Computed values

Calculations on VMo<sub>2</sub>S<sub>4</sub> in C2/m with SevenNet-l3i5 (machine-learned potential) yield an average volume per atom of 16.3 Å³/atom. Experimentally, VMo2S4 (C2/m) has a volume of 16.03 Å³/atom (diffraction).
With MEAM (force field), we obtain for MnFeCo<sub>6</sub> in Pmmm an average volume per atom of 11.3 Å³/atom.
Calculations on AgPt<sub>7</sub> in R-3m (at p = 5 GPa) with EAM (force field) yield an average volume per atom of 14.9 Å³/atom.
With rVV10, we obtain for CS<sub>2</sub> in P6<sub>3</sub>/mmc (at p = 1.5 GPa) an average volume per atom of 14.0 Å³/atom.
Calculations on LiLuRhSb in F-43m with HISS yield an average volume per atom of 17.2 Å³/atom.
With PBEsol, we obtain for hexagonal β-CuCNS an average volume per atom of 16.6 Å³/atom. When CuCNS (Pbca) is measured, the volume is 16.53 Å³/atom (diffraction).
With r2SCAN+D3(BJ), we obtain for C4N5Se3 in P-1 an average volume per atom of 14.6 Å³/atom.
Calculations on Pb<sub>3</sub>TaHf<sub>2</sub>O<sub>9</sub> in P-3m1 with MACE-MPA-0 (machine-learned potential) yield an average volume per atom of 14.2 Å³/atom.